Calculated properties

compound & space group & case & expt. & theory & remark & result \\
\hline
ZnTi2GeS6 & #62 & - & - & r2SCAN+rVV10 & - & energy above the lowest-energy combination of other phases 26 meV per atom; total density of states (TDOS) at EF 0.10 per eV per atom \\
CoRu2S6 & Pbca & - & - & r2SCAN+rVV10 & - & calculated band-gap energy 0.00 eV \\
Mn2IrPt(131) surface & #65 & - & - & r2SCAN & - & specific surface energy 2.34 J m-2 \\
Ru2VO4F2 & #14 & - & - & r2SCAN+U & - & atomic volume 10.8 A^3/atom \\
Sc4Fe3CuSn4 & #6 & double counting: fixed, bands: r2scan, kelvin: 600 & - & r2SCAN+DMFT at 600 K with a fixed double counting, paramagnetic & - & band gap of the paramagnetic state from DMFT 0.0 eV; largest persistent on-site moment along one axis in the paramagnetic DMFT solution 1.93 μB; largest DMFT instantaneous local moment m_inst along the spin quantisation axis 2.37 μB \\
Au3SeF & #2 & - & - & r2SCAN+rVV10 & - & atomic volume 19.0 A^3/atom \\
Pt8ReO4(PO4)(SO4)6 & P2 & - & - & r2SCAN & - & atomic volume 13.9 A^3/atom \\
calcium scandium oxide & #59 & - & - & r2SCAN & - & magnetic moment per atom 0.00 μB per atom \\
TaCo2As3 & Cmcm & - & - & r2SCAN+rVV10 & - & site magnetic moment (max.) 1.44 μB; saturation magnetisation μ_0M_s 0.27 T; abs((N_↑ − N_↓)/(N_↑ + N_↓)) at EF 1 %; E(lowest non-FM order) − E(FM) 7 meV per magnetic atom \\
lithium borocarbide & #194 & - & - & HSE06 & - & calculated min. direct gap 1.95 eV \\
Li4Pb3Ni3Nb2O16 & #1 & - & - & r2SCAN+U & - & bulk modulus B 95 GPa \\
B20 FeGe & P213 & - & saturation moment per atom 0.5 μB (cubic B20) & r2SCAN & - & magnetic moment per atom 0.00 μB per atom \\
InAlNbSe5 & #1 & - & - & r2SCAN+rVV10 & - & atomic volume 25.1 A^3/atom \\
PtIr2O6 & R-3m & - & - & r2SCAN & the magnetic order is undecided & site magnetic moment (max.) 0.22 μB; saturation magnetisation μ_0M_s 0.00 T; abs((N_↑ − N_↓)/(N_↑ + N_↓)) at EF 0.00 %; E(lowest non-FM order) − E(FM) 0.0 meV per magnetic atom \\
triberyllium dinitride & #164 & - & Be3N2 (Ia-3): volume 6.75 Å³/atom (diffraction) & r2SCAN & - & atomic volume 6.3 A^3/atom \\
Cs6CaSn8(111) surface & #205 & - & - & r2SCAN & - & specific surface energy 0.13 J m-2 \\